Crystal, Symmetry, System, Theory, Result, experimental value
Sc7Cu2Te2, Imm2, -, DFT (r2SCAN), bulk modulus B0 74 GPa, -
GdMnAu2, "R-3m, no. 166", -, DFT (r2SCAN), crystal density 11.98 g cm⁻³; cohesive energy 4.14 eV atom⁻¹; electronic density of states at the Fermi level N(EF) 0.514 per eV per atom, -
NbSCl, R3m, "gap: HSE06, wavelength: 589, thickness: 500", r2SCAN with independent particles and HSE06's gap, polarization-dependent absorption edge shift 0.00 eV; absorption coefficient at 589 nm 23.26 per μm; theoretical maximum solar cell efficiency for a film 500 nm thick 27.4 %; electronic contribution to the relative permittivity at the independent-particle level 10.21, -
Ti7Rh, "C2/m, no. 12", -, DFT (PBE), crystal density 5.49 g cm⁻³; cohesive energy 5.55 eV atom⁻¹; electronic density of states at the Fermi level N(EF) 1.45 per eV per atom, -
RhF4, "Fdd2, no. 43", -, DFT (r2SCAN), volume per atom 13 Å³ per atom, -
ScPaF8, "Pm-3m, no. 221", -, hybrid DFT (HSE06), calculated band gap 5.8 eV, -
CaTi2O5, "C2/m, no. 12", -, DFT (r2SCAN), heat of formation -3.4 eV atom⁻¹, -
LaPd2Be3, "P6/mmm, no. 191", -, DFT (r2SCAN), heat of formation -0.4 eV atom⁻¹, -
CrP2O6, "C2, no. 5", -, r2SCAN+U, crystal density 2.33 g cm⁻³; energy relative to competing phases 90 meV atom⁻¹, -
PbHgF3, "C2/m, no. 12", -, hybrid DFT (HSE06), volume per atom 18 Å³ per atom, -
SmTaO4, "Cmc21, no. 36", -, r2SCAN+rVV10, shear modulus G 70.5 GPa; E-modulus 180 GPa, -
Hf2Rh2SiTe, P-4m2, -, hybrid DFT (HSE06), calculated minimum vertical gap between the valence and conduction bands 1.33 eV, -
RuCuZn2, "Fm-3m, no. 225", -, DFT (r2SCAN), bulk modulus B0 173 GPa, -
Ba3Al2O5Cl2, "I4/mmm, no. 139", -, DD-r2SCANH with spin-orbit coupling, DD-r2SCANH minimum direct gap minus fundamental gap 0.54 eV, -
BaMnO2, "P21/c, no. 14", transition: Néel, r2SCAN+U fit to orders, Néel temperature in the mean-field approximation from a fit to the energies of magnetic configurations 640 K; Curie–Weiss temperature ΘCW from exchange parameters fitted to magnetic orderings -689 K; spin-wave bandwidth from exchange constants fitted to magnetic orderings 65 meV; magnon velocity vm by energy-mapping analysis 21.0 km s⁻¹, -
Ca5Mn3O8, "F222, no. 22", -, r2SCAN+U, heat of formation -2.8 eV atom⁻¹, -
FeO, "P42/mmc, no. 131", -, DFT (r2SCAN), volume per atom 11 Å³ per atom, "FeO (R-3m): volume 10.07 Å³/atom (8 K, diffraction)"
KBa2Cd2Pb4, "Cmcm, no. 63", spin-restricted, DFT (r2SCAN), volume per atom 37 Å³ per atom, -
Li3Ca4Al2H9, "I4mm, no. 107", -, DFT (r2SCAN), volume per atom 12 Å³ per atom, -
Ba2IrTaS6, "P-3m1, no. 164", -, r2SCAN+rVV10, heat of formation -1.6 eV atom⁻¹, -
Ga2AlCrO6, "Cmc21, no. 36", -, r2SCAN+U, volume per atom 10 Å³ per atom, -
LiAuF4, "P21/c, no. 14", -, DFT (r2SCAN), calculated minimum vertical gap between the valence and conduction bands 2.96 eV, -
LiAg2SO4, "I4/mmm, no. 139", -, r2SCAN+D4, crystal density 5.13 g cm⁻³; energy relative to competing phases 146 meV atom⁻¹, -
SrPbCu2O4, "I4mm, no. 107", -, hybrid DFT (HSE06), calculated minimum vertical gap between the valence and conduction bands 1.63 eV, -